Computed values

When BaMn2Sb2 [I4/mmm, No. 139] is calculated with MS2, the v_L is 3.33 km s⁻¹, the S-wave velocity V_S is 1.86 km s⁻¹ and the Debye temperature T_D is 203 K. When it is measured, the Debye temperature is 207 K (tetragonal ThCr2Si2-type, calorimetric, PPMS calorimetry). When Ti2AlN MAX phase is calculated with DFT (r2SCAN), the v_L is 8.86 km s⁻¹, the S-wave velocity V_S is 5.47 km s⁻¹ and the Debye temperature T_D is 762 K. When it is measured, the longitudinal speed of sound is 8.553 km/s (polycrystal, resonant ultrasound spectroscopy), the transverse speed of sound is 5328 m/s (211 MAX phase) and the Debye temperature is 761 K (211 MAX phase, calorimetric).